Simulation summary

NiCr₅Te₈ in P2/m by hybrid DFT (HSE06) (remark: doubtful) → theoretical band gap 0.0 eV
wurtzite-derived Mg₂PN₃, biaxially strained by -2.4% in the (100) plane by hybrid DFT (HSE06) → theoretical band gap 5.3 eV [experimental value: unstrained Mg2PN3 (Cmc21): band gap 5.0 eV (powder, diffuse reflectance)]
ordered AlP₀.₅As₀.₅ in I-42d by DFT (r2SCAN) → theoretical band gap 1.8 eV
InPd₂RuMg₃Ge₂ in Amm2 by BEEF-vdW → theoretical band gap 0.0 eV
Cd₃Zn₂S₃Se₂ in Imm2 by DFT (PBEsol) → theoretical band gap 0.9 eV
AuAgNa₈Br₆ in Immm by hybrid DFT (HSE06) → theoretical band gap 1.9 eV
NbZnAgO₄ in I-4, biaxially strained by +1.5% in the (001) plane by DFT (r2SCAN) → theoretical band gap 2.4 eV
Sn₃Ge₃Se₂Te₄ in Cm by hybrid DFT (HSE06) → theoretical band gap 0.5 eV